First-principles data

Within RPBE, ordered SnS₀.₅Se₀.₅ in Pmn2₁ is found to have a calculated band-gap energy of 0.55 eV.
L10 PdNi in P4/mmm was studied in DFT (r2SCAN), where its DOS within ~0.2 eV of E_F equals 1.241 states/eV per atom, its average band velocity magnitude at E_F equals 3.246 10⁵ m/s, its near-E_F spin polarization equals -78.45 % and its maximum local spin moment equals 0.951 Bohr magnetons.
Within HSE06@PBE, the (010) facet of Al₅InP₃As₃ in Cm (12.0 Å film) is found to have a VBM depth below vacuum of 5.80 eV.
Within hybrid DFT (HSE06), α-sodium metaaluminate in R3̄m is found to have a calculated band-gap energy of 6.78 eV.
Within DFT (PBE), EuGa₄ in I4/mmm is found to have a V/N of 20.8 Å³ per atom. When it is measured, the volume is 20.94 Å³/atom (diffraction).
Within DFT (PBEsol), NbWTi₂O₈ in Cm (remark: doubtful: the cell isn't fully relaxed) is found to have a V/N of 12.3 Å³ per atom.
Within DFT (PBEsol), the (100) facet of LaTiSi₂ in Pmn2₁ (7.5 Å film) is found to have a DOS within ~0.2 eV of E_F of 0.797 states/eV per atom.
Within DFT (r2SCAN), a Pt dopant on a Fe site in C15 ZrFe₂ in Fd3̄m (1 in 16) is found to have a DOS within ~0.4 eV of E_F of 0.652 states/eV per atom, a near-E_F spin polarization of -13.45 %, a net spin magnetization integrated over the cell of 25.71 Bohr magnetons and a maximum local spin moment of 2.304 Bohr magnetons.
Within DFT (PBE), the (100) surface of Li2Mg in Cmcm (12.2 Å film) is found to have a DOS within ~0.2 eV of E_F of 0.621 states/eV per atom.
Within DFT (PBE), the (010) facet of silicon dioxide in Cc (13.2 Å film) is found to have a calculated minimum direct band gap of 1.635 eV. As measured, bulk SiO2 (P42/mnm) has an optical gap of 8.75 eV (single crystal, 290 K, optical absorption threshold).
A sheet of Si2CO2 was studied in DFT (PBE), where its electron affinity χ equals 4.38 eV.
The (100) facet of Si₉C in Imm2 (3.7 Å film) was studied in DFT (PBEsol), where its electron affinity χ equals 4.46 eV.
Within DFT (PBE), rock-salt PbTe in Fm-3m is found to have a lattice parameter a of 6.554 Å, a ρ of 7.898 g/cc, an average nearest-neighbor distance ⟨d_NN⟩ of 3.277 Å and a minimum nearest-neighbour distance of 3.277 Å. Measurements on it find a = 6.452 Å (cubic, 298 K) and a density of 8242 kg/m³ (cubic, 300 K).
Within DFT (r2SCAN), the (110) facet of LiSc₂Pt in Fm3̄m (4.6 Å film) is found to have a surface energy of 1.27 J/m².
Within PBE+D3(BJ), BiSb₃Se₂TeS₃ in Cm is found to have a V/N of 26.2 Å³ per atom.
LaSn₂Pb in P4/mmm was studied in PBE+D3(BJ) (remark: doubtful: it includes the strain energy of another functional's geometry), where its formation energy from the elements equals -0.59 eV/atom.
Within DFT (PBE), the (110) facet of tantalum(V) oxide in Cmmm (3.7 Å film) (remark: doubtful: it includes the strain energy of another functional's geometry) is found to have a surface energy of 0.55 J/m².
Within DFT (PBEsol), MnFeTe₂ in P3̄m1 is found to have a V/N of 18.7 Å³ per atom.
A P dopant on a Sn site in ordered Sn₀.₁₂₅Ge₀.₆₂₅Si₀.₂₅ in P3m1 (1 in 4) was studied in DFT (r2SCAN), where its DOS within ~0.4 eV of E_F equals 0.119 states/eV per atom.
Within vdW-DF-cx, a neutral Se-on-In antisite in InGa3Se3S in P3m1 (32-atom cell) is found to have a net spin magnetization integrated over the cell of 0.973 Bohr magnetons and a maximum local spin moment of 0.306 Bohr magnetons.
The (001) facet of MoPt₂ in Immm (4.1 Å film) was studied in DFT (PBEsol), where its workfunction equals 5.72 eV.
MgHf₂N₃I in P4/mmm was studied in DFT (PBEsol), where its calculated band-gap energy equals 0.00 eV.
Within HSE06@PBE, a Ge dopant on a Sn site (next to 5 S and 1 Se) in a sheet of ordered SnS₁.₅Se₀.₅ (1 in 12) is found to have a VBM depth below vacuum of 6.60 eV.
ordered Al₀.₅Ga₀.₅P₀.₂₅Sb₀.₇₅ in Amm2 was studied in DFT (r2SCAN) (remark: doubtful), where its effective mass of electrons equals 0.15 m_e.